Within PBEsol, tetragonal O2SeV2 in I4_1md is found to have a cell volume per atom of 14.3 Å3/atom.

rhombohedral CaO2Zn in R3m was studied in r2SCAN, where its cell volume per atom equals 14.5 Å3/atom.

In2AlNSb2 in Imm2 was studied in PET-OMAD-S (machine-learned potential), where its cell volume per atom equals 24.6 Å3/atom.

WMoSe4 in Pmma (+2% biaxial strain in the (100) plane) was studied in MACE-MPA-0+D3(BJ) (machine-learned potential), where its cell volume per atom equals 21.2 Å3/atom.

spinel cadmium thioaluminate was studied in PBEsol+D3, where its cell volume per atom equals 18.8 Å3/atom. Experimentally, CdAl2S4 (I-4) has a volume of 22.82 Å³/atom (diffraction).

Within MACE-MPA-0 (machine-learned potential), Nb2MoN3 in P-6m2 (-1.5% uniaxial strain along [1-100]) is found to have a cell volume per atom of 10.6 Å3/atom.

monoclinic rubidium dichromate in C2/c (+1.5% strain applied along the [010] axis) was studied in LDA, where its cell volume per atom equals 16.2 Å3/atom. Measurements on unstrained Rb2Cr2O7 (C2/c) find a volume of 17.69 Å³/atom (diffraction).

Within SCAN, hexagonal titanium dicarbide in P6/mmm is found to have a cell volume per atom of 7.9 Å3/atom.

rhombohedral AlGaO3 in R-3 was studied in PBEsol, where its cell volume per atom equals 9.1 Å3/atom.

Within AM05, hexagonal silicon carbide in P-6m2 is found to have a cell volume per atom of 8.9 Å3/atom. When SiC (R3m) is measured, the volume is 10.33 Å³/atom (diffraction).

Within PET-OMat-S (machine-learned potential), cubic Fe4HfSc in F-43m ((110)-plane biaxial strain: -1.5%) is found to have a cell volume per atom of 13.8 Å3/atom.

Within SevenNet-l3i5 (machine-learned potential), orthorhombic CGe3Si2Sn2 in Amm2 (remark: doubtful: it relaxed to a cell whose proportions differ from the given one's by over 8%) is found to have a cell volume per atom of 22.0 Å3/atom.

monoclinic Si5Sn7 in Cm was studied in PBE, where its cell volume per atom equals 29.1 Å3/atom.

Li2MgNb2O7 in I4/mmm was studied in PBE, where its cell volume per atom equals 11.8 Å3/atom.

Cd2SeTe in P3m1 was studied in LAK, where its cell volume per atom equals 33.9 Å3/atom.

Sn3GeO8 in Cm was studied in optB88-vdW, where its cell volume per atom equals 14.1 Å3/atom.

orthorhombic ordered ZrSi0.5Ge0.5O4 in Pmmm was studied in PBEsol, where its cell volume per atom equals 10.9 Å3/atom.

monoclinic Al2As5B3 in C2 was studied in r2SCAN, where its cell volume per atom equals 17.1 Å3/atom.

tetragonal Al4Sr in I4/mmm was studied in PET-MAD-S 1.6 (machine-learned potential), where its cell volume per atom equals 22.2 Å3/atom.

cubic rubidium magnesium fluoride was studied in PBE, where its cell volume per atom equals 14.1 Å3/atom.

Within MEAM (force field), beta-MnNi (under 10 GPa) is found to have a cell volume per atom of 11.0 Å3/atom. Experimentally, MnNi (P4/mmm) at ambient pressure has a volume of 11.89 Å³/atom (diffraction).

tetragonal ordered In0.8Ga0.2P0.2As0.8 in I4mm was studied in PET-OMAD-S (machine-learned potential), where its cell volume per atom equals 21.4 Å3/atom.

orthorhombic AlKO6Ru2 in Imm2 ((001)-plane biaxial strain: -1%) was studied in r2SCAN, where its cell volume per atom equals 10.7 Å3/atom.

Within PET-OMat-S+D3(BJ) (machine-learned potential), zinc-blende ScN in F-43m is found to have a cell volume per atom of 14.3 Å3/atom. When ScN (Fm-3m) is measured, the volume is 10.94 Å³/atom (diffraction).

Within MACE-MPA-0 (machine-learned potential), orthorhombic Co2MoNbSi2 in Pmn2_1 is found to have a cell volume per atom of 12.9 Å3/atom.

SnSi2C3 in Cm (-1.5% biaxial strain in the (001) plane) was studied in PBE, where its cell volume per atom equals 12.0 Å3/atom.

Within Stillinger-Weber (force field), trigonal ordered Cd0.5Zn0.5Se0.5Te0.5 in P3m1 (-4.5% strain applied along the [1-100] axis) is found to have a cell volume per atom of 27.6 Å3/atom.

MgSiP2 in R-3m was studied in PBEsol, where its cell volume per atom equals 16.4 Å3/atom. When MgSiP2 (I-42d) is measured, the volume is 20.65 Å³/atom (diffraction).

Within PBE, hexagonal CFKO3Sr in P-6m2 (+1.5% strain applied along the [0001] axis) is found to have a cell volume per atom of 16.8 Å3/atom. In experiments on unstrained CFKO3Sr (P-6m2), the volume is 16.07 Å³/atom (293 K, diffraction).

Within PET-OMat-S (machine-learned potential), rhombohedral N5Nb3Ru2 in R-3m (under 6 GPa) is found to have a cell volume per atom of 10.3 Å3/atom.

Within PET-OMat-S+D3(BJ) (machine-learned potential), CdMgSSe in P3m1 is found to have a cell volume per atom of 25.5 Å3/atom.

Within PBE, tetragonal CuIn2LiS4 in I-4 is found to have a cell volume per atom of 22.5 Å3/atom.